compound; symmetry; case; method; result; lab value
Mo₅Al; Cmmm; with the lattice vectors of Nb₅Al; r2SCAN meta-GGA; "density of electronic states g(E) within roughly 0.2 eV on either side of the Fermi level 0.960 states/eV per atom; direction-averaged Drude plasma frequency 4.234 eV; orientationally averaged ρλ figure of merit 10.34 10⁻¹⁶ Ω m²"; -
ordered Sc₀.₅Al₀.₅N; Pmc2₁; +1.5% [010] uniaxial strain; HSE06 hybrid DFT; calculated lowest direct bandgap 3.230 eV; -
Ba2In2O5; I-42m; -; GGA-PBEsol; calculated band gap 1.52 eV; Ba2In2O5 (Ima2): optical gap 2.94 eV (at an unstated temperature, by diffuse reflectance spectroscopy, on a polycrystal)
antiperovskite La₃InO; Pm3̄m; -; SevenNet-l3i5 (machine-learned potential); "G_VRH 17.67 GPa; Young's modulus (Voigt–Reuss–Hill average) 48.53 GPa; C11 89.07 GPa; C12 50.97 GPa; C44 16.81 GPa; Poisson's ratio (Voigt–Reuss–Hill average) 0.373"; -